When a sheet of Ga2TeSe (P-3m1) (3 layers) is calculated with PBEsol+D3 (remark: doubtful), the conduction band minimum below the vacuum level is 3.97 eV.

We ran DFT-PBE on a (100) film of NiSi (about 10 Å thick) and found that its DOS near EF (about ±0.2 eV) is 0.421 states/eV per atom.

We ran HSE06@PBE on a (100)-oriented surface of ordered PbS0.5Se0.5 (P4/nmm) (6.4 Å film) and found that its theoretical band-gap energy is 1.12 eV. In experiments on bulk PbS0.5Se0.5 (alloy, Fm-3m), the band gap is 0.33 eV (300 K).

When a neutral antimony antisite on the gallium site in ordered Ga0.2Al0.8Sb (Cm) (50-atom cell, from the pure elements) is calculated with DFT (r2SCAN), the energy of formation is 1.97 eV.

We ran DFT-PBE on neutral interstitial carbon in ordered Zr0.5Ti0.5Si2 (F222) (36-atom cell) and found that its DOS near EF (about ±0.4 eV) is 0.319 states/eV per atom.

We ran DFT-PBE on Mn substituting for Ru in LiCrRu2 (Fm-3m) (1 in 16) and found that its unit-cell edge length a is 5.825 Å, its doped-site bond distance d_avg, averaged over the 8 nearest neighbours is 2.548 Å and its atomic volume change ΔΩ/Ω0 is -0.038 %.

When a slab cut parallel to the (110) plane of indium monoantimonide (about 12 Å thick, with N for the outermost Sb) is calculated with DFT-PBEsol, the WF is 3.97 eV.

We ran MACE-MPA-0 (machine-learned potential) on W4Ag (I4/mmm) and found that its ΔEf is 0.44 eV/atom.

When AuGaAl (F-43m) is calculated with PET-OMat-S (machine-learned potential), the bulk modulus B is 84 GPa.

We ran DFT-PBEsol on the (001) surface of diamond cubic Si (Fd-3m) (8.2 Å film, hydrogen-capped) and found that its conduction band minimum below the vacuum level is 3.75 eV.

We ran MACE-MPA-0 (machine-learned potential) on Sn2Pb2Si4C5Ge3 (Pm) and found that its ΔEf is 0.52 eV/atom.

When ordered Hf0.2Zr0.8N (I4/m) is calculated with DFT-PBEsol (remark: without LO-TO splitting), the highest optical phonon frequency at Γ is 514 cm^-1.

We ran PBE+D4 on a 2D slab of bismuth tellurium iodide (P3m1) (1 layer) and found that its ΔEf is -0.41 eV/atom.

When Ti4VCN4 (Immm) is calculated with DFT (r2SCAN), the DOS near EF (about ±0.2 eV) is 0.444 states/eV per atom.

When a neutral carbon vacancy in zirconium sulfocarbide MAX phase (32-atom cell) is calculated with rev-vdW-DF2 (remark: doubtful), the DOS near EF (about ±0.4 eV) is 0.348 states/eV per atom.

When a (110)-oriented surface of aluminium nitride (F-43m) (12.4 Å film) is calculated with PET-OMat-S (machine-learned potential), the surface energy per unit area is 2.27 J/m2.